TaRhNi₂ [I-4m2] by MS1 => mean atomic volume 12.8 Å³/atom
HfNb3V2N6 [P3m1] by DFT (r2SCAN) => mean atomic volume 10.1 Å³/atom
RbTlCuAuI₄ [C2] by PET-OMat-S (machine-learned potential) => mean atomic volume 43.0 Å³/atom
Au₂CuSn [R3m] by r²SCAN+D3(BJ)-ATM => mean atomic volume 18.7 Å³/atom
Nb₃VPt₆Zn₂ [I4mm] by DFT (PBEsol) => mean atomic volume 14.9 Å³/atom
BGa₄P₄Sb [R3m] by DFT (r2SCAN) => mean atomic volume 20.1 Å³/atom
Y₄AgCd [P4/mmm] by DFT-LDA => mean atomic volume 25.5 Å³/atom
CoRh₂Ir [I-4m2] by DFT (r2SCAN) => mean atomic volume 13.3 Å³/atom
Heusler ScAg₂In by SCAN => mean atomic volume 18.9 Å³/atom; vs experiment: volume 18.97 Å³/atom (diffraction)
TaRu₃Si₂ [P4/mmm] by TPSS => mean atomic volume 13.5 Å³/atom
Ba₂CN₂Br₂ [C2/m], -1.5% biaxial strain in the (001) plane by DFT (r2SCAN) => mean atomic volume 26.7 Å³/atom
Ba4In5GaSi2 [Imm2] by DFT (PBEsol) => mean atomic volume 31.3 Å³/atom